Calculations on Ti3NbCo8 in P-4m2, No. 115 (+2% uniaxial strain along [110], other dimensions held) with DFT (PBEsol) yield an average nearest-neighbour interatomic distance of 2.448 Å, a min. Ti–1NN distance of 2.696 Å and a d_max from Ti to its first coordination shell of 2.881 Å.
Calculations on BAl2N3 in I-4m2 with HSE06@PBE yield a calculated bandgap of 4.31 eV.
Calculations on hafnium titanate (HfTiO4) in I-4m2, No. 119 with SCAN (remark: doubtful) yield an electron band mass of 0.81 m_0.
With DFT (r2SCAN), we obtain for GaAlSb2 in Cm, No. 8 (Cm order with 56% unlike pairs) an a-axis lattice constant of 14.44 Å, a unit-cell edge length b of 4.361 Å, a cell parameter along the c axis of 12.31 Å, a density ρ of 4.834 g/cm^3, an average nearest-neighbour interatomic distance of 2.663 Å and a conventional unit cell angle β of 115.2 deg.
With DFT (PBEsol), we obtain for Mg10ZnPb in P-62m, No. 189 (+1.5% biaxial strain in the (0001) plane) a volume of 22.5 Å^3/atom.
Calculations on CdBe5Se6 in P3m1, No. 156 with DFT (PBEsol) yield a Debye temperature from elastic constants of 365.9 K.
With PW91, we obtain for MgCu2 in I4/mmm, No. 139 (+3% uniaxial strain along [100], other dimensions held) an electronic DOS in a window of about ±0.2 eV centered on the Fermi energy of 0.325 states/eV per atom and a mean Fermi speed of 10.41 10⁵ m/s.
With DFT (PBE), we obtain for MgCdZnTe3 in P3m1, No. 156 (-0.5% biaxial strain in the (0001) plane) a perpendicular strain ε_⊥ along the (0001) normal of 0.351 %.
Calculations on Al4Se3S in P3m1, No. 156 with optB88-vdW yield a volume of 25.0 Å^3/atom.
Calculations on HfPt2S6 in C2/m, No. 12 (on the lattice of HfPt2Se6) with PBE+D3(BJ) yield an average nearest-neighbour interatomic distance of 2.438 Å and a mean bond length between the S site and its 3 nearest neighbours of 2.482 Å.
Calculations on Ti2Ni2GeSi in P21/m (-1% biaxial strain in the (010) plane) with DFT (PBEsol) (remark: doubtful: the average over energy may be far from the value at the Fermi level itself, and can even change the other way) yield an electronic DOS in a window of about ±0.4 eV centered on the Fermi energy of 0.543 states/eV per atom.
With DFT (r2SCAN), we obtain for MnGeSb2TeSe4 in Cm, No. 8 a net magnetization of 0.56 μB per atom.
With DFT (PBE), we obtain for WVN2 in P63/mmc, No. 194 an a-axis lattice constant of 2.799 Å, a cell parameter along the c axis of 11.14 Å, a density ρ of 11.55 g/cm^3, an average nearest-neighbour interatomic distance of 2.105 Å, a min. N–1NN distance of 2.076 Å and a d_max from N to its first coordination shell of 2.193 Å.
Calculations on high quartz (silica) (+1.5% biaxial strain in the (10-10) plane) with DFT (PBE) yield a volume of 14.2 Å^3/atom. In the lab, unstrained SiO2 (P6222) shows a volume of 13.23 Å³/atom (diffraction).
With DFT (PBE), we obtain for CuAu-ordered GaAlAs2 (-2% biaxial strain in the (001) plane) an a-axis lattice constant of 3.981 Å, a cell parameter along the c axis of 5.834 Å, a density ρ of 4.428 g/cm^3, an average nearest-neighbour interatomic distance of 2.466 Å, a min. Ga–1NN distance of 2.472 Å and a d_max from Ga to its first coordination shell of 2.472 Å.
With PBE+D3(BJ), we obtain for demicheleite-(Cl) (BiSCl) in Pnma (+1% biaxial strain in the (001) plane) an electron band mass of 0.54 m_0.